PtC2O4 (P2_1/c) | r2SCANh | theoretical direct gap Eg,dir 2.564 eV | median optical excitation energy 8.002 eV
AuGaSTe (Cc) | WC | direction-averaged hole mass mh (harmonic mean) 0.639 m0
Ti2PbN (R-3m) | HSE06 (remark: without LO-TO splitting) | highest optical phonon frequency at Γ 592 cm⁻¹
PtBi2 (C2/m) | TM | average volume per atom 25 Å3/atom; vs expt.: PtBi2 (Pa-3): volume = 25.08 Å³/atom (diffraction)
TiSn2S3Se3 (R3), -2% axial strain in the [11-20] direction | HSE06+D3 | cell length a 6.370 angstrom | cell parameter along the c axis 18.59 angstrom | density 4.781 g/cm³ | average nearest-neighbor distance ⟨dNN⟩ 2.503 angstrom | shortest Se nearest-neighbour distance 2.615 angstrom | distance from Se to its farthest first-shell neighbor 2.669 angstrom
Zr4WN4 (I4/m) | PET-OMAD-S (machine-learned potential) | formation energy per atom -1.6 eV/atom
HfV2NiSi2 (R-3m) | LDA | electronic density of states near the Fermi level (within about 0.2 eV) 1.116 states/eV per atom
Ni4AgGa (Cmmm) | HSE06 | average volume per atom 12 Å3/atom
Ge2SiN4 (I-42d), +1% axial strain in the [001] direction | HSE06 | theoretical direct gap Eg,dir 4.442 eV | median optical excitation energy 10.72 eV | strain energy Es 0.708 meV/atom | uniaxial normal stress (compression negative) 2.169 GPa
RbCrS2O8 (P-3) | LC-ωPBE | theoretical band-gap energy 10.8 eV
L12 Fe3Pt | r2SCAN+rVV10 | average band velocity magnitude at EF 3.055 10⁵ m/s | spin polarization P close to the Fermi level -79.62 % | maximum spin magnetic moment on a single atom 3.052 μB; vs expt.: ordered moment = 2.7 μB (ordered fcc, for Fe)
CaH4O2Br2 (C2/m) | HSE06 | theoretical direct gap Eg,dir 6.251 eV
TaNbAu8Ag2 (P4/mmm), +1.5% axial strain in the [001] direction | r²SCAN | average volume per atom 18 Å3/atom
praseodymium oxysulfide (Pr2O2S) (P-3m1), (11-20) in-plane biaxial strain of +1.5% | PBEsol | electronic density of states near the Fermi level (within about 0.2 eV) 2.395 states/eV per atom | spin polarization P close to the Fermi level 100 % | maximum spin magnetic moment on a single atom 1.857 μB | strain energy Es 1.603 meV/atom | mean biaxial stress (tension positive) 2.460 GPa
SrPd2Si2 (P4/nmm) | r²SCAN | average volume per atom 19 Å3/atom
FeCuP2O6 (R3) | PBEsol (remark: doubtful: the gap is so narrow that the bands may be crossed or inverted) | theoretical band-gap energy 0.1 eV
BaZrPd2Sb2 (P-3m1) | MS-PBEl | formation energy per atom -1.0 eV/atom
tungsten trioxide (WO3) (P4/nmm) | r²SCAN | total energy with respect to the P21/c structure 8.35 meV/atom
CBr2Se4 (Pna2_1) | MACE-MPA-0+D3(BJ) (machine-learned potential) (remark: doubtful: it relaxed to a cell whose proportions differ from the given one's by over 8%; without LO-TO splitting) | highest optical phonon frequency at Γ 738 cm⁻¹
MgCuZn4O6 (P3) | HSE06 (remark: doubtful) | theoretical band-gap energy 2.4 eV
Fe3Co4Ga (P4/mmm) | MACE-MPA-0 (machine-learned potential) | lowest zone-centre optic mode frequency (negative when imaginary) 141.9 cm⁻¹
NiCu4S5 (I-4) | MACE-MPA-0 (machine-learned potential) | G_Hill 21.18 GPa | Young's modulus (Voigt–Reuss–Hill average) 58.06 GPa | elastic stiffness constant C11 97.91 GPa | elastic stiffness constant C12 60.06 GPa | elastic stiffness constant C13 67.14 GPa | elastic stiffness constant C33 88.64 GPa
Mg2LuSbO6 (C2/m) | r²SCAN | average of the 5 shortest interatomic distances from the Mg site 2.131 angstrom
In5Al3PSb7 (Pmm2) | PET-OMAD-S (machine-learned potential) | formation energy per atom -0.1 eV/atom